At the G₀W₀@r2SCAN level, SrMgIn3 [I-4m2, tetragonal] shows a G0W0 band narrowing at the Fermi level (r2SCAN starting point) of 1 %, a width of the occupied bands in r²SCAN-based single-shot GW of 8.95 eV and a Z(E_F) from r2SCAN-based G0W0 of 0.723.
According to r²SCAN, Y2Hf2O5Se2 [I4/mmm, tetragonal] has a net magnetic moment μ of 0.00 μB/atom.
At the r2SCAN+U level, pyrochlore Lu2V2O7 [Fd-3m, cubic] shows a highest magnetic moment on any atom of 0.84 μB, a magnetic polarization J of 0.19 T and an energy gain of the FM state over the most stable alternative spin configuration of 6 meV per magnetic atom. As measured, Lu2V2O7 (Fd-3m) has an ordered moment of 0.97 μB (powder, for V, 5 K, SQUID saturation moment per V) and a net moment of 0.176 μB/atom (at 5 K, by magnetisation measurements, on a polycrystal).
According to PBEsol, GaSiO3 [P21, monoclinic] has a calculated direct band gap of 0.66 eV and a calculated E_gap with SO coupling of 0.67 eV.
According to HSE06, B4 magnesium selenide has a calculated E_gap of 3.69 eV. Experimentally, MgSe (zincblende, F-43m) has a band gap of 4.0 eV.
According to r2SCAN+rVV10, Cu2CdSnTe2Se2 [C2, monoclinic] has an aa component of the lattice thermal conductivity tensor at 300 K (BTE with r2SCAN force constants) of 3.67 W/m-K, a lattice thermal cond. κ_latt ∥ b (T = 300 K, r2SCAN, Boltzmann eq.) of 4.12 W/m-K, a c-axis lattice thermal conductivity at 300 K from the Boltzmann transport equation with r2SCAN of 4.18 W/m-K, a Λ at κ_cum/κ_L = 0.5 (r2SCAN phonon BTE, 300 K) of 111.6 nm, an average LTC at 300 K excluding isotope scattering, from r2SCAN Boltzmann transport calculations of 3.96 W/m-K and a relative weight of four-phonon processes in the scattering of heat-conducting phonons at 300 K (r2SCAN Boltzmann transport) of 17.4 %.
At the r²SCAN level, Fe3Pd4 [C2/m, monoclinic] shows a cell volume per atom of 13.9 Å3/atom.
According to HSE06, clinopyroxene ZnSiO3 [C2/c] has a calculated direct band gap of 5.70 eV.
According to the Boltzmann equation for a metal (on r2SCAN's electron-phonon coupling, with PBEsol's spin-orbit correction), HfNb2C3 [P-3m1, trigonal] has an electron mean free path λ at 300 K (r2SCAN, with any SOC correction) of 4.4 nm, an intrinsic (phonon-limited) resistivity ρ at 300 K of 29.86 micro-ohm cm, a 300 K resistivity of 8-nm-wide square nanowires from r2SCAN, corrected for spin-orbit interaction where applicable of 43.0 micro-ohm cm, a τ_Drude (300 K, r2SCAN, SOC-corrected where applicable) of 5.8 fs, a resistivity anisotropy ρ_max/ρ_min (r2SCAN, with any spin-orbit correction) of 1.12 and a r2SCAN electron-phonon resistivity at 300 K in the lowest-resistivity direction, including any SOC correction of 28.76 micro-ohm cm.
According to r²SCAN, Ni2GeSi [P21/m, monoclinic] has an incompressibility of 163 GPa.
At the phonons alone in PBEsol, at 300 K level, Ca4Ni2RuC5 [C2, monoclinic] shows a 300 K mean free path of conduction electrons of 4.0 nm.
According to r2SCAN+rVV10, PdSnSe2 [Pmn21] has an enthalpy of formation of -0.43 eV atom⁻¹.
According to HSE06, layered alpha-lithium aluminium oxide has a calculated direct band gap of 8.53 eV.
According to r2SCAN, with a whole hole, CuPN2 [I-42d, tetragonal] (element: N, hole: whole) has an energy of the first inflection in the nitrogen K-edge XANES in the full core-hole (FCH) approximation of 401.4 eV, a photon energy of the first N K-edge NEXAFS peak (FCH) of 402.2 eV, a σ_abs at the first N K-edge XAS peak (FCH) of 2.520 Mb and a N K-edge XAS energy at maximum intensity, E_max (FCH) of 402.2 eV.
At the an optimally tuned hybrid (PBE-based, with a spin-orbit correction) level, Ca2Zr3O8 [C2/m, monoclinic] shows a calculated optimally tuned hybrid-functional separation between the lowest direct gap and the fundamental gap of 0.11 eV.
According to r²SCAN, YAuGe [P63mc, hexagonal] has a cell volume per atom of 20.9 Å3/atom. In the lab, YAuGe (P63mc) shows a volume of 20.52 Å³/atom (diffraction).